Calculated properties

Q: What does r2SCAN give for Na2Ba2Po2O (space group I4/mmm)?
A: The total magnetic moment per atom is 0.00 μ_B/atom.

Q: What does PBE, from the optical spectrum give for GaLiMg2 (space group Fm-3m, #225) (wavelength: 250, thickness: 10)?
A: The Drude plasma frequency is 4.49 eV.

Q: What does r2SCAN+rVV10 give for Br2IIn3 (space group Cmcm, #63)?
A: The calculated VBM–CBM gap is 1.10 eV.

Q: What does r2SCAN+U give for O3W (space group Pm, #6)?
A: The cell volume per atom is 13.9 A^3/atom.
Experiment gives O3W (P21/c) a volume of 13.24 Å³/atom (diffraction).

Task: estimate the r2SCAN result for HfLaP2 (space group R-3m, #166).
Answer: mass per unit volume 7.14 g cm⁻³, energy relative to competing phases 26 meV per atom, cohesion energy 5.87 eV atom⁻¹ and total DOS at the Fermi energy 0.36 per eV per atom

Task: estimate the HSE06 result for Br4Cs2I2Pd (space group I4/mmm, #139).
Answer: calculated lowest direct bandgap 1.44 eV

Task: estimate the r2SCAN result for ScGa(CN2)3 (space group P-6c2).
Answer: calculated lowest direct bandgap 1.79 eV

Q: What does r2SCAN+rVV10 give for Ag2BeGeTe4 (space group I-4, #82)?
A: The cell volume per atom is 28.2 A^3/atom.

Task: estimate the r2SCAN+rVV10 result for C2O2Pd3 (space group P-31m, #162).
Answer: cell volume per atom 15.3 A^3/atom

Task: estimate the PBEsol result for H4MgRuZr2 (space group P4/mmm, #123).
Answer: mass per unit volume 6.04 g cm⁻³ and total DOS at the Fermi energy 0.12 per eV per atom

Task: estimate the r2SCAN+rVV10 result for AsNa2PZn2 (space group P-6m2, #187).
Answer: total magnetic moment per atom 0.00 μ_B/atom

Q: What does r2SCAN+rVV10 give for Ca2N4NbTa (space group R-3m, #166)?
A: The total magnetic moment per atom is 0.00 μ_B/atom.

Q: What does HSE06 give for Cl3Lu (space group C2/m, #12)?
A: The calculated VBM–CBM gap is 6.16 eV.

Task: estimate the the Bethe-Salpeter equation (on r2SCAN's bands) result for Cl6PtRb2 (space group Fm-3m, #225).
Answer: Eb^BSE (lowest singlet exciton) 1.718 eV and ΔEST 332.9 meV

Q: What does r2SCAN+rVV10 give for LiO3Sb (space group R3c, #161)?
A: The E_f is -1.89 eV atom⁻¹.

Q: What does r2SCAN give for AlNi2Y2 (space group Immm, #71)?
A: The mass per unit volume is 5.73 g cm⁻³, the energy relative to competing phases is -11 meV per atom, the cohesion energy is 4.75 eV atom⁻¹ and the total DOS at the Fermi energy is 0.58 per eV per atom.

Task: estimate the r2SCAN result for BiTi2PS2 (space group R-3m).
Answer: cell volume per atom 19.9 A^3/atom

Q: What does r2SCAN give for BiO8P2Sb (space group Pm, #6)?
A: The cell volume per atom is 13.7 A^3/atom.

Task: estimate the r2SCAN result for rock-salt YP (space group Fm-3m).
Answer: mass per unit volume 4.34 g cm⁻³, energy relative to competing phases -270 meV per atom, cohesion energy 5.62 eV atom⁻¹ and total DOS at the Fermi energy 0.07 per eV per atom
As measured, YP (Fm-3m) has a density of 4.32 g/cm³ (X-ray) and a cohesive energy of 1051 kJ/mol, or 5.446 eV per atom (heats of formation).

Q: What does r2SCAN+rVV10 give for AsNa3S3 (space group P213, #198)?
A: The hydrostatic piezoelectric coefficient dh is 0.0 pC/N, the maximum shear-mode piezoelectric charge coefficient is 4.4 pC/N and the largest squared coupling factor of the thickness-shear mode is 0.4 %.

Task: estimate the r2SCAN result for GeHfV (space group I4/mmm, #139).
Answer: mass per unit volume 10.06 g cm⁻³, energy relative to competing phases -86 meV per atom, cohesion energy 5.66 eV atom⁻¹ and total DOS at the Fermi energy 0.33 per eV per atom

Task: estimate the r2SCAN result for Na2Se4TaTl (space group Fmm2, #42).
Answer: mass per unit volume 5.53 g cm⁻³ and cohesion energy 3.80 eV atom⁻¹

Q: What does r2SCAN, static, by perturbation theory give for BaGaH5 (space group Pmn21, #31)?
A: The static SHG coefficient d for parallel polarizations in the optimal direction is 1.64 pm/V and the static powder SHG coefficient is 0.96 pm/V.

Q: What does r2SCAN give for BiScO3 (space group R3m)?
A: The E_f is -2.52 eV atom⁻¹.